Computed values

Hf2TaNb2N5 [Imm2]
functional: r2SCAN meta-GGA
mean atomic volume: 11 A^3/atom

scandium aluminum nitride Sc₄AlN₅ [No. 71]
functional: PET-OMat-S+D3(BJ) (machine-learned potential)
mean atomic volume: 11 A^3/atom

TaVO5 [P21/m]
functional: PET-OMAD-S (machine-learned potential)
mean atomic volume: 13 A^3/atom
measured: TaVO5 (Pnma): volume = 16.19 Å³/atom (diffraction)

manganese cobalt boride MnCoB₂ [No. 26]
functional: SevenNet-0 (machine-learned potential)
mean atomic volume: 8 A^3/atom

intermetallic CoFe [No. 65]
functional: DFT (PBEsol)
mean atomic volume: 11 A^3/atom
measured: CoFe (Pm-3m): volume = 11.66 Å³/atom (diffraction)

CoAuSi2 [Pmn21]
functional: r2SCAN meta-GGA
mean atomic volume: 14 A^3/atom

Ru4Al3Ge [Im-3m]
functional: PET-OMAD-S (machine-learned potential)
mean atomic volume: 13 A^3/atom

SnSiO₄ [No. 65]
functional: CHGNet 0.3.0 (machine-learned potential)
mean atomic volume: 10 A^3/atom

intermetallic ZnPb₃ [No. 221]
functional: RPBE
mean atomic volume: 30 A^3/atom

GeSi₂O₆ [No. 5]
functional: SevenNet-l3i5 (machine-learned potential)
mean atomic volume: 14 A^3/atom

La₂TaAsO₈ [No. 8]
functional: MACE-MPA-0 (machine-learned potential)
mean atomic volume: 13 A^3/atom

modderite (cobalt arsenide)
functional: DFT (PBEsol)
mean atomic volume: 13 A^3/atom
measured: volume = 13.52 Å³/atom (diffraction)